Relaxed structures from a DFT study of interstitial Cl in BP (F-43m)

They can include metastable forms and reference structures, such as a clean host or a free molecule. Learned potentials proposed many of the starting structures, and made any amorphous part.

A periodic cell (B27ClP27, charge +1), relaxed in r2SCAN with forces of up to 0.50 eV/Å left:
55
Lattice="-6.8043 0 6.8043 0 6.8043 6.8043 -6.8043 6.8043 0" pbc="T T T"
B -2.279 2.26 0.029
B -4.554 4.533 0.029
P -6.051 7.589 1.619
B -4.535 2.273 2.287
B -4.54 6.746 2.386
B -6.87 9.097 2.365
P -3.382 3.431 3.367
P -5.688 5.631 3.443
P -7.968 7.921 3.428
B -2.185 2.323 4.468
B -4.495 4.608 4.489
B -6.777 2.279 4.577
B -9.085 4.525 4.57
B -11.324 6.821 4.556
B -6.816 6.793 4.572
B -2.268 6.809 4.558
B -4.548 9.068 4.573
B -6.807 11.342 4.553
P -10.027 7.999 5.538
P -5.61 3.561 5.573
P -7.951 5.662 5.696
P -3.401 5.689 5.676
P -5.681 7.932 5.693
P -7.921 10.211 5.673
B -4.172 2.626 6.505
B -6.773 4.54 6.825
B -2.308 4.497 6.805
B -9.075 6.842 6.822
B -4.54 6.804 6.828
Cl -12.128 8.133 6.768
B -6.808 9.072 6.828
B -6.996 13.423 6.869
P -7.928 3.392 7.932
P -10.238 5.701 7.935
P -5.67 5.678 7.961
P -7.935 7.941 7.96
P -3.412 7.933 7.957
P -10.181 10.222 7.986
P -5.68 10.2 7.959
P -8.056 12.355 7.981
B -9.061 4.567 9.056
B -6.799 6.813 9.102
B -9.08 9.046 9.106
B -11.365 11.33 9.097
B -6.831 11.3 9.11
B -9.111 13.584 9.103
P -7.936 5.681 10.215
P -10.225 7.936 10.241
P -5.662 7.947 10.226
P -12.479 10.196 10.236
P -7.95 10.176 10.247
P -10.23 12.458 10.234
P -7.962 7.924 12.508
P -10.218 10.203 12.502
P -12.497 12.446 12.499

A periodic cell (B27ClP27, charge +1), relaxed in r2SCAN with forces of up to 0.58 eV/Å left:
55
Lattice="-6.8043 0 6.8043 0 6.8043 6.8043 -6.8043 6.8043 0" pbc="T T T"
B -4.538 4.56 0.04
B -6.81 6.834 0.037
P -1.474 3.041 1.621
B -2.3 0.009 2.301
B -4.591 2.289 2.322
B -6.805 4.583 2.298
B -6.76 9.058 2.348
B -2.338 4.556 2.416
P -5.644 5.732 3.379
P -7.966 7.971 3.42
P -3.461 3.431 3.465
B -9.068 4.603 4.547
B -4.491 4.611 4.521
B -6.752 6.946 4.456
B -4.555 0.033 4.581
B -6.811 2.344 4.602
B -2.287 2.305 4.582
B -6.81 11.373 4.579
P -7.875 5.915 5.527
P -5.547 3.493 5.608
P -3.397 5.717 5.69
P -10.216 7.968 5.703
P -5.674 8.004 5.674
P -7.95 10.246 5.7
B -6.459 4.938 6.521
B -4.535 2.332 6.836
Cl -7.865 3.928 6.807
B -2.276 4.577 6.838
B -4.585 6.818 6.814
B -9.033 6.852 6.824
B -6.812 9.116 6.833
B -2.448 8.92 6.882
P -10.17 5.677 7.948
P -12.474 7.978 7.941
P -5.663 5.749 7.995
P -3.532 7.872 7.992
P -7.94 7.991 7.969
P -10.207 10.249 7.968
P -5.685 10.243 7.966
P -7.947 12.509 7.964
B -4.552 4.562 9.098
B -11.305 6.847 9.067
B -6.841 6.843 9.119
B -9.07 9.123 9.111
P -10.201 7.984 10.224
P -12.485 10.25 10.236
P -7.936 10.26 10.236
P -10.235 12.5 10.236
P -7.948 5.694 10.256
P -5.713 7.974 10.265
B -9.075 6.853 11.378
B -11.347 9.116 11.361
P -7.956 7.964 12.531
P -10.243 10.227 12.497
P -12.479 12.502 12.513
